First-principles data

crystal, space group, system, expt., theory, remark, result
Bi₂STeSe, "P2/m, no. 10", -, -, DFT-HSE06, -, calculated minimum direct band gap 0.692 eV
TaZr₂TiN₄, "Pmm2, no. 25", -, -, DFT-HSE06, doubtful: it includes the strain energy of another functional's geometry, heat of formation -1.59 eV atom⁻¹
MgGeP₂, "I4̄2d, no. 122", -, -, DFT-PBEsol, -, elastic stiffness constant C33 78.62 GPa; elastic stiffness constant C44 44.56 GPa; VRH Poisson's ratio 0.308; isotropic aggregate VP 6.021 km s⁻¹; transverse wave speed cT in a polycrystalline solid 3.172 km s⁻¹; Debye temperature from elastic constants 377.4 K
LaCr₂Si₂C, "P4/mmm, no. 123", -, -, DFT-r2SCAN, -, electronic density of states near the Fermi level (within about 0.2 eV) 0.564 states/eV per atom
Sc₂Ni₂Ga, "Immm, no. 71", -, -, PET-OMat-S (machine-learned potential), without LO-TO splitting, top zone-centre optical mode 267 cm-1
NaGaIn2F6, R-3m, -, -, r²SCAN+SOC, -, heat of formation -2.50 eV atom⁻¹
Al₃PAs₂, "P3m1, no. 156", -, -, DFT (LDA), -, average electron effective mass 0.31 m_e
Ba3SrTa2O9, P-3m1, -, -, rVV10, -, calculated band gap Eg 3.52 eV
TiTaCr₄, "F4̄3m, no. 216", (110)-plane biaxial strain: -2%, -, DFT-r2SCAN, -, frequency of the lowest Γ-point optical mode (negative values denote imaginary frequencies) 177.3 cm-1
VWCN, "P3m1, no. 156", +0.8% [112̄0] uniaxial strain, -, DFT-r2SCAN, -, volume 9.6 Å^3/atom
Ag2NiCu, P4/mmm, -, -, DFT-PBEsol, -, Debye temperature from elastic constants 293.8 K
CdTl₄Sb₄Se, "R3m, no. 160", -, -, DFT-PBEsol, without LO-TO splitting, top zone-centre optical mode 157 cm-1
Y₃Au₂, "Cmmm, no. 65", -, -, DFT-HSE06, -, heat of formation -0.68 eV atom⁻¹
Rh₂PdAl, "I4/mmm, no. 139", -, -, DFT-PBEsol, -, elastic stiffness constant C13 197.1 GPa; elastic stiffness constant C33 280.8 GPa; elastic stiffness constant C44 127.0 GPa; Drude plasma energy ħω_p averaged over directions 4.088 eV; free-carrier plasma energy in the ab plane 4.293 eV; c-axis Drude plasma frequency 3.643 eV
InGaAlP₃, "P3m1, no. 156", -, -, SCAN+rVV10, -, heat of formation -0.47 eV atom⁻¹
CuAg₂Al₃O₆, "C2/m, no. 12", -, -, DFT (LDA), -, heat of formation -2.29 eV atom⁻¹
ZrSSe, P21/m, -, -, DFT (LDA), -, E − E(P3m1) 3.12 meV atom⁻¹
Hf₃Zn₂Ga, "P3̄m1, no. 164", -, -, DFT-PBEsol, -, frequency of the lowest Γ-point optical mode (negative values denote imaginary frequencies) 76.64 cm-1
LaPt₂Sn, "R3̄m, no. 166", -, -, r²SCAN+SOC, -, electronic density of states near the Fermi level (within about 0.2 eV) 0.458 states/eV per atom
Mo₂RuAl, "Immm, no. 71", -, -, MACE-MPA-0 (machine-learned potential), -, isotropic shear modulus μ (Hill approximation) 100.8 GPa; E_VRH 268.5 GPa; VRH Poisson's ratio 0.332; isotropic aggregate VP 6.685 km s⁻¹; transverse wave speed cT in a polycrystalline solid 3.354 km s⁻¹; Debye temperature from elastic constants 455.9 K
FeB2O4, C2/c, -, -, DFT-PBEsol, not the ground state, highest spin moment of any atom 3.509 μ_B
Ag₃PS₄, "Pmn2₁, no. 31", -, "band gap 2.43 eV (powder, diffuse reflectance)", optB88-vdW, -, calculated band gap Eg 1.01 eV
ordered Sn₀.₂Ge₀.₄Si₀.₄, "Cm, no. 8", -, -, PET-MAD-S 1.6 (machine-learned potential), -, heat of formation 0.06 eV atom⁻¹
Cu₂Te₂S, "C2/m, no. 12", "ε_biax = +3% in the (001) plane, all other strains zero", -, optB86b-vdW, -, electronic density of states near the Fermi level (within about 0.2 eV) 0.460 states/eV per atom
In₃GaAl₂Sb₆, "P4̄m2, no. 115", -, -, PBE0+SOC, -, calculated band gap Eg 1.29 eV
Ti₂ZrVGe₂, "P4̄m2, no. 115", "ε_biax = -1.5% in the (001) plane, all other strains zero", -, SG4, -, electronic density of states near the Fermi level (within about 0.2 eV) 0.827 states/eV per atom; strain energy 7.641 meV atom⁻¹; mean biaxial stress (tension positive) -4.969 GPa
ordered InAs₀.₂₅Sb₀.₇₅, "R3m, no. 160", -, -, DFT-r2SCAN, without LO-TO splitting, top zone-centre optical mode 207 cm-1
Zr₂VMo₂, "R3̄m, no. 166", -, -, DFT-HSE06, -, calculated band gap Eg 0.00 eV
2H-GaS, -, -, volume 21.57 Å³/atom (diffraction), PET-OMat-S+D3(BJ) (machine-learned potential), -, volume 21.3 Å^3/atom
BaCN2, R-3m, +0.5% biaxial strain in the (0001) plane, -, WC, -, calculated band gap Eg 2.94 eV
HfRuRhIn, F-43m, -, -, DFT (LDA), -, volume 15.9 Å^3/atom
ordered BaAu₂Al₀.₅Ga₀.₅Ge, "C222, no. 21", -, -, DFT-r2SCAN, -, volume 23.1 Å^3/atom